CuV2O6 in P-1, -0.8% biaxial strain in the (001) plane by HSE -> volume 13 Å³ per atom
Ca2RuO4 in Cmce by r²SCAN -> volume 12 Å³ per atom [experiment: Ca2RuO4 (Pbca): volume = 12.69 Å³/atom (diffraction)]
LaYO2Te in I4mm by SevenNet-0 (machine-learned potential) -> lowest optical phonon frequency at Γ (imaginary shown as negative) 55.01 cm⁻¹
Pt2Ni3TiAl6 in Amm2, +2.25% uniaxial strain along [100] by SevenNet-0 (machine-learned potential) (remark: doubtful: it relaxed to a cell whose proportions differ from the given one's by over 8%) -> total energy per atom referenced to zero strain 1.460 meV atom⁻¹, uniaxial stress σ (positive in tension) 1.359 GPa
Ba2CuFeO3S in P4/nmm, -2.4% biaxial strain in the (100) plane by r²SCAN -> reflectance at 589 nm 20.33 %, refractive index n (λ = 589 nm) 2.636, k at 589 nm 0.115, refractive index n (λ = 193 nm) 2.041, k at 193 nm 0.980
Y4SnPTe2 in Imma by PET-OMAD-S (machine-learned potential) -> volume 27 Å³ per atom
BaTa2Sb2O11 in Cm by r²SCAN -> volume 17 Å³ per atom
SrO in Pm-3m by HSE -> unit-cell parameter a 3.108 Å, mass per unit volume 5.732 g/cm3, mean nearest-neighbour distance 2.691 Å, shortest center-to-vertex distance in the Sr coordination polyhedron 2.691 Å, distance from Sr to its farthest first-shell neighbor 2.691 Å [experiment: SrO (rock salt, Fm-3m): density = 5.009 g/cm³ (298 K, X-ray density)]
MgSiO3 ilmenite, +1.5% biaxial strain in the (11-20) plane by HSE -> c 13.75 Å, mass per unit volume 3.737 g/cm3, mean nearest-neighbour distance 1.815 Å, shortest center-to-vertex distance in the Si coordination polyhedron 1.760 Å, distance from Si to its farthest first-shell neighbor 1.835 Å, strain component in the direction normal to (11-20) -0.771 % [experiment: unstrained MgSiO3 (R-3): a = 4.728, c = 13.558 Å (single crystal, single-crystal X-ray diffraction); unstrained MgSiO3 (ilmenite, R-3): density = 3.807 g/cm³ (298 K)]
K2BaIrO5 in Immm, at 6 GPa by GGA-PBEsol -> D(E) averaged from about 0.2 eV below to about 0.2 eV above E_F 0.605 states/eV per atom
bcc Nb, -0.8% biaxial strain in the (110) plane by AM05 -> calculated E_g 0.0 eV [experiment: unstrained Nb (Im-3m): band gap = 0 eV (a metal, no gap)]
Co2NiPd3 in P3m1, on the lattice of Co2NiCu3 by MGGAC -> D(E) averaged from about 0.2 eV below to about 0.2 eV above E_F 0.873 states/eV per atom, degree of spin polarisation around E_F -65.51 %, largest atomic spin magnetic moment 2.030 μB